kesterite-type Cu2ZnSiTe4 was studied in r2SCAN, where its E_f equals -0.23 eV per atom.

Li3InV2O8 in R3 was studied in r2SCAN, where its total magnetic moment per atom equals 0.00 μ_B/atom.

VF4 (vanadium(IV) fluoride) in Pmna was studied in r2SCAN+U+rVV10, where its crystal density equals 3.48 g/cm^3 and its decomposition energy ΔEd (compound minus competing phases) equals 11 meV atom⁻¹. When VF4 (hexagonal) is measured, the density is 3150 kg/m³, or 3.15 g/cm³.

Within r2SCAN+rVV10, C4H4O4N4 in Pna21 is found to have a crystal density of 1.80 g/cm^3, a decomposition energy ΔEd (compound minus competing phases) of 618 meV atom⁻¹ and an E_coh per atom of 4.52 eV per atom.

A neutral vacancy on the bismuth sublattice (V_Bi) in Bi5As11O23 in P1 (Bi-rich) was studied in r2SCAN, where its formation enthalpy equals 1.27 eV.

Within r2SCAN, In5Zr5Nb4N6 in P3m1 is found to have a crystal density of 7.86 g/cm^3, an E_coh per atom of 5.81 eV per atom and an electronic DOS g(EF) of 0.355 per eV per atom.

Li2ZrO3 (lithium zirconium oxide) in C2/m was studied in HSE06, where its calculated Eg^dir equals 5.85 eV and its calculated band gap in the presence of spin-orbit coupling equals 5.78 eV. As measured, Li2ZrO3 (C2/c) has a smallest direct gap of 5.5 eV (powder, UV-vis diffuse reflectance).

GdHO (gadolinium hydride oxide) in Pnma was studied in HSE06, where its calculated Eg^dir equals 4.47 eV and its calculated band gap in the presence of spin-orbit coupling equals 3.84 eV.

RuIr4Pd2Hg3Ga6 in Pmmm was studied in r2SCAN, where its E_f equals -0.38 eV per atom.

BaYSnP3 in Pnma was studied in r2SCAN+rVV10, where its calculated Eg^dir equals 0.49 eV.

Ag11V12O36 in Cm was studied in r2SCAN (remark: the magnetic order is undecided), where its total magnetic moment per atom equals 0.02 μ_B/atom.

The (11-2) surface of PtIn in C2/m was studied in r2SCAN, where its surface energy σ equals 1.17 J/m2.

ZrPt5Si in P4/mmm was studied in r2SCAN, where its E_f equals -1.01 eV per atom.

Within HSE06, NaCdInI2Br2 in Pnma is found to have a calculated Eg^dir of 3.00 eV and a calculated band gap in the presence of spin-orbit coupling of 2.78 eV.

GdSi23O47F in P1 was studied in r2SCAN, where its E_f equals -3.03 eV per atom.

ordered BeSe0.5S0.5 in Pmn21 was studied in HSE06, where its mean atomic volume equals 15.7 Å³/atom.

Within r2SCAN, VMn in Pm-3m is found to have a largest local moment of 2.62 Bohr magnetons, a μ0M of 0.09 T and a modulus of the electron spin polarization P(EF) of 6 %.

Within r2SCAN, CoTi2Ta3O12 in Cmm2 is found to have a calculated energy band gap of 0.11 eV.

LiF (lithium fluoride) in P63/mmc was studied in r2SCAN, where its calculated Eg^dir equals 9.59 eV. Experimentally, LiF (Fm-3m) has a band gap of 13.6 eV (direct, at zone centre).

Within r2SCAN+rVV10, the (100) surface of BeSc2Te4 in Pnma is found to have a surface energy σ of 0.62 J/m2.

Within r2SCAN, CaLaN3 in P4/nmm is found to have an E_f of -0.94 eV per atom.

pyrochlore bismuth iridate was studied in r2SCAN, where its E_f equals -1.11 eV per atom.

Within r2SCAN, Ta48CrSi15 in P1 (remark: the magnetic order is undecided) is found to have a total magnetic moment per atom of 0.03 μ_B/atom.

Within OFR2, MnAuHg in I4mm is found to have a total magnetic moment per atom of 1.45 μ_B/atom.